Simulation summary

DFT (r2SCAN) run on Rh4Cr (I4/m) finished: density of states N(E) averaged over approximately EF ± 0.2 eV = 0.957 states/eV per atom, DOS spin polarization near EF = 23.95 %, maximum local spin moment = 2.934 μB
DFT (PBEsol) run on Ag2USi2 (I4/mmm) finished: E_f = -0.08 eV atom⁻¹
DFT (r2SCAN) run on BiCdTl3 (P21/m) (remark: doubtful: it includes the strain energy of another functional's geometry) finished: E_f = 0.04 eV atom⁻¹
hybrid DFT (HSE06) run on Ag3Co6Ru (P3m1), uniaxially strained by +1.2% along [1-100] finished: net magnetization = 1.43 μ_B/atom
DFT (PBEsol) run on Cr4GdC4 (I4/m) finished: density of states N(E) averaged over approximately EF ± 0.2 eV = 0.853 states/eV per atom, DOS spin polarization near EF = -3.67 %, maximum local spin moment = 6.740 μB
rSCAN run on SrO (Pm-3m), at 5 GPa (remark: doubtful) finished: mh* (harmonic average over directions) = 0.751 m0
hybrid DFT (HSE06) run on MgCdZn2S4 (R3m), -0.75% biaxial strain in the (0001) plane finished: theoretical direct band gap = 2.787 eV
vdW-DF-cx run on LuLaRb2Te4 (P2/m) finished: volume per atom = 37.5 Å³/atom
DFT (r2SCAN) run on Lu6O3N2 (C2/m), ε_biax = +1.5% in the (100) plane, all other strains zero (remark: doubtful) finished: E_strain = 7.173 meV atom⁻¹
DFT (PBEsol) run on Al2InLuO6 (P4/mmm) finished: lowest ω_opt(Γ) (< 0 if imaginary) = -369.2 cm-1
DFT (r2SCAN) run on Zn5NiTi (P4/mmm), biaxial ε∥ = +2.4%, (001) plane finished: theoretical E_gap = 0.00 eV
MACE-MPA-0+D3(BJ) (machine-learned potential) run on ordered Sn0.25Si0.75O2 (C2), biaxial ε∥ = +3%, (001) plane finished: volume per atom = 16.0 Å³/atom
hybrid DFT (HSE06) run on Al3In4P2As5 (R3m) finished: theoretical direct band gap = 1.252 eV
DFT (r2SCAN) run on Lu2O3 (Cmcm), biaxial ε∥ = -2%, (010) plane finished: median energy of optical transitions = 9.620 eV, E_strain = 12.01 meV atom⁻¹, ⟨σ∥⟩ (tension positive) = -7.365 GPa
SevenNet-0 (machine-learned potential) run on SmMn2Ga2 (I4/mmm) (remark: not the ground state) finished: bulk modulus K = 78 GPa
PET-OMAD-S (machine-learned potential) run on delta-Ni3Ta finished: volume per atom = 11.9 Å³/atom; vs measured: volume 12.22 Å³/atom (diffraction)
DFT (r2SCAN) run on InScSi2O7 (Imma), ε_biax = -3% in the (001) plane, all other strains zero finished: theoretical E_gap = 3.76 eV
PET-MAD-S 1.6 (machine-learned potential) run on GaV2 (Cmcm) finished: shear modulus (VRH average) = 82.21 GPa, Young's modulus E in the Hill approximation = 209.9 GPa, isotropic Poisson ratio (VRH) = 0.277, longitudinal sound speed in the polycrystalline material = 6.174 km/s, transverse acoustic velocity vT in polycrystalline form = 3.429 km/s, elastic Debye temperature θD = 476.5 K
optB88-vdW run on Nb3Cr2 (I4/mmm) finished: theoretical E_gap = 0.00 eV
hybrid DFT (HSE06) run on PdNiSrGeSi (Pma2) finished: E_f = -0.64 eV atom⁻¹
DFT (PBEsol) run on Zn3Cu2MgO6 (P31m) finished: bulk modulus K = 140 GPa
GW (G₀W₀@PBEsol) run on SnCoMn2 (F-43m), P = 20 GPa (remark: doubtful: the cells may be in different spin or electronic states, so their differences needn't come from the stated change) finished: density of states N(E) averaged over approximately EF ± 0.2 eV = 0.944 states/eV per atom, DOS spin polarization near EF = 95.99 %
PET-MAD-S 1.6 (machine-learned potential) run on ScAg2GaS4 (P1) finished: volume per atom = 22.8 Å³/atom
DFT (r2SCAN) run on CoNbHfSi2 (I-4m2) finished: E_f = -0.13 eV atom⁻¹